Within r²SCAN-L, tetragonal Ni2PtPdGe2 (P4mm) (1 + 1 superlattice) is found to have a D(E) averaged from about 0.4 eV below to about 0.4 eV above EF of 0.241 states/eV per atom.
Within rigid-ion Morse (force field), monoclinic SnZrSi2O8 (P2/c) (2 + 2 superlattice) is found to have a Voigt–Reuss–Hill shear modulus of 106.4 GPa, a polycrystalline Young's modulus (Hill) of 276.2 GPa, a Poisson's ratio νH in the Hill approximation of 0.298, a polycrystalline longitudinal elastic wave velocity vl of 8.229 km/s, a transverse acoustic velocity vT in polycrystalline form of 4.412 km/s and an elastic Debye temperature θD of 681.4 K.
monoclinic Cu4AgCo (C2/m) (2 + 2 superlattice) was studied in HSE06 (remark: doubtful: it includes the strain energy of another functional's geometry), where its formation energy equals 0.12 eV atom⁻¹.
Within r²SCAN-L, tetragonal ordered ReAl0.5Ga0.5Si (P4mm) (1 + 1 superlattice) is found to have a computed VBM–CBM gap of 0.41 eV.
inverse Heusler GaCoFe2 was studied in PBEsol+DMFT, where its largest lasting magnetic moment of any d shell in the paramagnetic regime equals 2.439 Bohr magnetons and its instantaneous d-shell moment (maximum over sites) equals 2.687 Bohr magnetons.
cubic Co4FeNb (F-43m) was studied in HSE06, where its net magnetic moment μ equals 1.53 Bohr magnetons per atom.
Within PBEsol, M'-yttrium tantalate (P2/c) is found to have a computed VBM–CBM gap of 4.01 eV. As measured, it has an optical gap of 5.1 eV (at an unstated temperature, from absorption and luminescence, on a powder).
Within PBEsol, LaCoNi (Imma) is found to have a volume per atom of 18.2 A^3/atom.
orthorhombic AlCoGe (Pnma) was studied in PBEsol, where its formation energy equals -0.37 eV atom⁻¹.
Within PBEsol, Y2SnGe (Amm2) (3 + 3 superlattice) is found to have a formation energy of -0.89 eV atom⁻¹.
tetragonal CoFeRu4Sc6 (P4/mmm) (1 + 1 superlattice) was studied in HSE06, where its computed VBM–CBM gap equals 0.00 eV.
Within AM05, tetragonal PdV5 (P4/mmm) is found to have a formation energy of -0.09 eV atom⁻¹.
monoclinic Si2Ge2N4SO (Cm) (2 + 2 superlattice) was studied in G0W0+BSE, where its index of refraction at 589 nm (excitons included) equals 2.044.
Within SCAN, tetragonal Au2KP (I-42d) is found to have a hole conductivity effective mass (directional harmonic mean) of 0.298 m0.
tetragonal Ni8IrCoNb2 (P-4m2) (1 + 1 superlattice) was studied in PBEsol, where its D(E) averaged from about 0.4 eV below to about 0.4 eV above EF equals 1.091 states/eV per atom, its degree of spin polarisation around EF equals -27.25 % and its largest local spin magnetic moment μ_spin equals 1.444 Bohr magnetons.
rhombohedral Au2NiSr (R3m) was studied in PET-OMat-S (machine-learned potential), where its Voigt–Reuss–Hill shear modulus equals 20.29 GPa, its polycrystalline Young's modulus (Hill) equals 54.35 GPa, its elastic stiffness constant C11 equals 108.2 GPa, its elastic stiffness constant C12 equals 52.58 GPa, its elastic stiffness constant C13 equals 34.61 GPa and its elastic stiffness constant C33 equals 68.72 GPa.
monoclinic cobalt monosilicide (C2/m) was studied in PET-OMat-S (machine-learned potential), where its volume per atom equals 11.9 A^3/atom.
Hf2Zr2C (P4/mmm) (3 + 3 superlattice) was studied in vdW-DF-cx (remark: doubtful: it includes the strain energy of another functional's geometry), where its formation energy equals -0.29 eV atom⁻¹.
TiNiPt2AlGa (Pmm2) (1 + 1 superlattice) was studied in r2SCAN, where its D(E) averaged from about 0.4 eV below to about 0.4 eV above EF equals 0.632 states/eV per atom.
Within TM, hexagonal ordered Cs2.5K0.5As (P-6m2) is found to have a computed VBM–CBM gap of 0.00 eV.
monoclinic WZrSe4 (Cm) was studied in r²SCAN+D3(BJ), where its computed VBM–CBM gap equals 0.00 eV.
tetragonal AlWNb2 (P4/mmm) was studied in LDA, where its D(E) averaged from about 0.4 eV below to about 0.4 eV above EF equals 0.759 states/eV per atom.
hexagonal SnCr3 (P63/mmc) was studied in r2SCAN, where its D(E) averaged from about 0.4 eV below to about 0.4 eV above EF equals 0.928 states/eV per atom.
RhSnS (P21/c) was studied in r2SCAN, where its cell parameter a equals 6.236 angstrom, its unit-cell edge length b equals 6.209 angstrom, its length of lattice vector c equals 6.264 angstrom, its crystal density equals 7.485 g cm⁻³, its average nearest-neighbor distance equals 2.432 angstrom and its β angle of the conventional unit cell equals 111.9 °.
tetragonal Pt2Pd2V (P4/n) (2 + 2 superlattice) was studied in PET-OMat-S (machine-learned potential), where its Voigt–Reuss–Hill shear modulus equals 71.33 GPa, its polycrystalline Young's modulus (Hill) equals 191.2 GPa, its Poisson's ratio νH in the Hill approximation equals 0.340, its polycrystalline longitudinal elastic wave velocity vl equals 4.498 km/s, its transverse acoustic velocity vT in polycrystalline form equals 2.215 km/s and its elastic Debye temperature θD equals 300.6 K.
Within LDA, Zr4CuP (P4/mcc) (remark: doubtful: it includes the strain energy of another functional's geometry) is found to have a formation energy of -0.60 eV atom⁻¹.
Sc2BiSb (P3m1) (4 + 4 superlattice) was studied in HSE06, where its computed VBM–CBM gap equals 0.00 eV.
tetragonal Rh2Ir2ZrY3 (P4/mmm) (4 + 4 superlattice) was studied in PET-OMAD-S (machine-learned potential), where its formation energy equals -0.80 eV atom⁻¹.
orthorhombic ordered Sc0.5Al0.5N (Pmc21) was studied in PBEsol, where its volume per atom equals 11.7 A^3/atom.
Within MACE-MPA-0 (machine-learned potential), V2GaC (P63/mmc) is found to have a volume per atom of 12.0 A^3/atom.
Within r2SCAN, orthorhombic ordered Cr5Sn0.5Ge0.5 (Cmmm) (1 + 1 superlattice) is found to have a volume per atom of 12.1 A^3/atom.
monoclinic ordered InSe0.5S0.5 (P2/m) (1 + 1 superlattice) was studied in r²SCAN+D4, where its average electron effective mass equals 0.27 m0.